pyrite-type RuO₂
functional: HSE06+D3
computed smallest direct band-gap energy Eg,dir: 1.43 eV

Ca₁₂Al₁₄O₃₃ (I4̄)
functional: rVV10
computed band gap Eg: 1.47 eV
measured: Ca12Al14O33 (I-43d): optical gap = 5.0 eV (approximate value, undoped insulating)

Tl₂CdSnSe₄ (I4̄2m)
functional: B3LYP
length of lattice vector a: 8.494 Å
unit-cell edge length c: 7.111 Å
measured: a = 8.048, c = 6.857 Å (X-ray diffraction)

Ca₂Ge (Pnma)
functional: rVV10
enthalpy of formation: -0.63 eV per atom

C14 ZrAl₂ (P6₃/mmc)
functional: vdW-DF-cx
length of lattice vector a: 5.268 Å
unit-cell edge length c: 8.718 Å
measured: a = 5.284, c = 8.75 Å (295 K, powder X-ray diffraction)

Be₄Si₂O₇(OH)₂ (Cmc2₁)
functional: MS2
computed smallest direct band-gap energy Eg,dir: 6.54 eV

Li2In2SiSe6 (Cc), on the r2SCAN+rVV10 structure
functional: DD-RSH-CAM with spin-orbit coupling
computed smallest direct band-gap energy Eg,dir: 2.95 eV
measured: band gap = 2.54 eV (powder)

TlHgCl₃ (Pnma)
functional: BLYP
remark: it relaxed far from the starting structure
enthalpy of formation: -0.80 eV per atom

CaTa4O11 (P6322)
functional: r²SCANh
enthalpy of formation: -3.23 eV per atom

Zn2MoO4(TeO3) (P21)
functional: HSE06
mean atomic volume: 14.6 Å³ per atom
measured: volume = 14.14 Å³/atom (293 K, diffraction)

1T-PtS2 (P-3m1)
functional: r²SCAN
energy required to separate the solid into free neutral atoms: 4.31 eV per atom
measured: cohesive energy = 4.25 eV per atom (heats of formation)

rocksalt RbBr (Fm3̄m)
functional: r²SCAN+D3
polycrystalline shear modulus G: 7.37 GPa
Young's modulus (isotropic average): 19.0 GPa
orientation-averaged Poisson's ratio: 0.291
second-order elastic constant C11: 38.7 GPa
second-order elastic constant C12: 3.5 GPa
second-order elastic constant C13: 3.5 GPa
measured: shear modulus = 6.46 GPa, Young's modulus = 16.71 GPa (NaCl structure, polycrystal, 298 K, Voigt-Reuss-Hill average of single-crystal constants, from single-crystal elastic constants), Poisson's ratio = 0.298 (isotropic average of measured elastic constants), C11 = 31.52 GPa (cubic, single crystal, 300 K), C12 = 5 GPa (295 K)

monoclinic Sm₂O₃
functional: r²SCAN+D4
mean atomic volume: 14.9 Å³ per atom
measured: volume = 14.97 Å³/atom (diffraction)

KBO2 (R-3c)
functional: PBE0
computed band gap Eg: 6.60 eV

shandite Co₃Sn₂S₂
functional: optB86b-vdW
total magnetic moment per atom: 0.14 μB/atom
measured: net moment = 0.129 μB/atom (roughly, at 2 K, by SQUID magnetometry, on a single crystal)

full-Heusler Co₂FeGe
functional: RPBE
total magnetic moment per atom: 1.45 μB/atom
measured: saturation moment per atom = 1.48 μB (Heusler)